{"formula": "trigonal GaAl₅P₆", "sg": "P31m", "case": "+1% uniaxial strain parallel to [112̄0]", "xc": "GFN1-xTB (tight binding)", "cell volume per atom [Å³ per atom]": 21.7}
{"formula": "Ni3CuAl2", "sg": "P3m1", "xc": "MACE-MPA-0 (machine-learned potential)", "cell volume per atom [Å³ per atom]": 12.2}
{"formula": "Cu2SrSnSe4", "sg": "I-42m", "xc": "TPSSh", "cell volume per atom [Å³ per atom]": 24.8}
{"formula": "Ca4Ni4Pb", "sg": "C2/m", "xc": "r2SCAN", "cell volume per atom [Å³ per atom]": 21.6}
{"formula": "orthorhombic Pt₃Sn", "sg": "Pmmn", "xc": "PBEsol", "cell volume per atom [Å³ per atom]": 16.2, "measured": "Pt3Sn (Pm-3m): volume = 16.00 Å³/atom (diffraction)"}
{"formula": "YFe2Ge2", "sg": "I4/mmm", "case": "+0.75% biaxial strain in the (001) plane", "xc": "MACE-MPA-0 (machine-learned potential)", "cell volume per atom [Å³ per atom]": 16.0}
{"formula": "Ti12HfIn3", "sg": "Imm2", "case": "at 3 GPa", "xc": "PET-MAD-S 1.6 (machine-learned potential)", "cell volume per atom [Å³ per atom]": 17.7}
{"formula": "tetragonal LaBi", "sg": "P4/mmm", "case": "external pressure of 1.5 GPa", "xc": "r2SCAN", "cell volume per atom [Å³ per atom]": 31.6}
{"formula": "hexagonal ScP", "sg": "P6₃/mmc", "case": "initialized in the NiAs-type phase", "xc": "PET-OMAD-S (machine-learned potential)", "cell volume per atom [Å³ per atom]": 18.8, "measured": "ScP (Fm-3m): volume = 18.74 Å³/atom (diffraction)"}
{"formula": "Fe4Co4PtNi", "sg": "Amm2", "case": "-3% uniaxial strain along [001]", "xc": "PBEsol", "cell volume per atom [Å³ per atom]": 11.2}
{"formula": "hexagonal Ca₂AgCuAs₂", "sg": "P6̄m2", "xc": "PBEsol", "cell volume per atom [Å³ per atom]": 20.6}
{"formula": "hexagonal Zr₂S", "sg": "P6₃/mmc", "case": "external pressure of 10 GPa", "xc": "r2SCAN", "cell volume per atom [Å³ per atom]": 19.0}
{"formula": "monoclinic C₆HBr₂N₃O₆", "sg": "C2", "xc": "r2SCAN+D3(BJ)", "cell volume per atom [Å³ per atom]": 13.9, "measured": "volume = 14.61 Å³/atom (296 K, diffraction)"}
{"formula": "monoclinic Cu₈AgAu", "sg": "P2/m", "xc": "SevenNet-0 (machine-learned potential)", "cell volume per atom [Å³ per atom]": 13.3}
{"formula": "Ga4B3P7", "sg": "Imm2", "xc": "r2SCAN", "cell volume per atom [Å³ per atom]": 16.2}
{"formula": "monoclinic Mg₂AgGaSeS₃", "sg": "Cm", "xc": "PBEsol", "cell volume per atom [Å³ per atom]": 22.5}
{"formula": "tetragonal V₂MoGe₂", "sg": "P4/mbm", "case": "(110) in-plane biaxial strain of +2%", "xc": "PBEsol", "cell volume per atom [Å³ per atom]": 14.5}
{"formula": "orthorhombic Ca₃SnF₂", "sg": "Cmcm", "xc": "PBEsol", "cell volume per atom [Å³ per atom]": 22.4}
{"formula": "monoclinic C₅H₈F₄N₂O", "sg": "C2/c", "case": "external pressure of 1.5 GPa", "xc": "r2SCAN+D3(BJ)", "cell volume per atom [Å³ per atom]": 8.0, "measured": "C5H8F4N2O (C2/c) at ambient pressure: volume = 9.04 Å³/atom (93 K, diffraction)"}
{"formula": "monoclinic ordered Hg₀.₂₅Zn₀.₇₅Se₀.₁₂₅S₀.₁₂₅Te₀.₇₅", "sg": "Cm", "xc": "Stillinger-Weber (force field)", "cell volume per atom [Å³ per atom]": 27.9}
{"formula": "triclinic C₇H₆N₄Te", "sg": "P1̄", "xc": "rVV10", "cell volume per atom [Å³ per atom]": 11.2}
{"formula": "TiFe2Al", "sg": "P4/mmm", "case": "-0.75% biaxial strain in the (100) plane", "xc": "PET-OMat-S (machine-learned potential)", "cell volume per atom [Å³ per atom]": 12.3}
{"formula": "monoclinic NbRu₃O₈", "sg": "C2/m", "case": "(001) in-plane biaxial strain of +2%", "xc": "PBEsol", "cell volume per atom [Å³ per atom]": 10.8}
{"formula": "Sr3AsClBr2", "sg": "P4/mmm", "case": "+0.5% biaxial strain in the (001) plane", "xc": "r2SCAN", "cell volume per atom [Å³ per atom]": 34.4}
{"formula": "rhombohedral Pb₄SnS₄Te", "sg": "R3m", "xc": "rev-vdW-DF2", "cell volume per atom [Å³ per atom]": 28.4}
{"formula": "rhombohedral ordered In₀.₅Ga₀.₅P₀.₅Sb₀.₅", "sg": "R3m", "case": "+3% uniaxial strain parallel to [112̄0]", "xc": "SevenNet-l3i5+D3(BJ) (machine-learned potential)", "cell volume per atom [Å³ per atom]": 27.3}
{"formula": "monoclinic BaTa₂Se₂S₄", "sg": "Cm", "case": "external pressure of 0.5 GPa", "xc": "PBEsol", "cell volume per atom [Å³ per atom]": 26.8}
{"formula": "tetragonal MnPd₅Sb", "sg": "P4/mmm", "xc": "PBEsol", "cell volume per atom [Å³ per atom]": 16.2}
{"formula": "trigonal ZnS", "sg": "P3m1", "xc": "SevenNet-0 (machine-learned potential)", "cell volume per atom [Å³ per atom]": 20.3, "measured": "ZnS (P63mc): volume = 19.81 Å³/atom (diffraction)"}
{"formula": "Ti6Al2O", "sg": "P-3m1", "case": "at 6 GPa", "xc": "r2SCAN", "cell volume per atom [Å³ per atom]": 14.5}
{"formula": "tetragonal Nb₃W₂", "sg": "I4/mmm", "xc": "PBEsol", "cell volume per atom [Å³ per atom]": 16.7}
{"formula": "tetragonal Ta₄Mo₃", "sg": "I4/mmm", "case": "+1% uniaxial strain parallel to [100]", "xc": "PET-MAD-S 1.6 (machine-learned potential)", "cell volume per atom [Å³ per atom]": 17.1}